trigonal Mn2SrAs2 in P-3m1 was studied in r2SCANh, where its volume equals 23.6 Å³/atom.
spinel Ni3S4 was studied in r2SCAN-L, where its spin moment of Ni equals 0.00 μB.
orthorhombic Au3Hf in Pmmn was studied in r2SCAN0, where its formation energy equals -0.51 eV/atom.
Within revPBE+D3, rock-salt CsF in Fm-3m is found to have a static dielectric constant of 10.9. As measured, CsF (Fm-3m) has a static permittivity of 7.27 (4.2 K).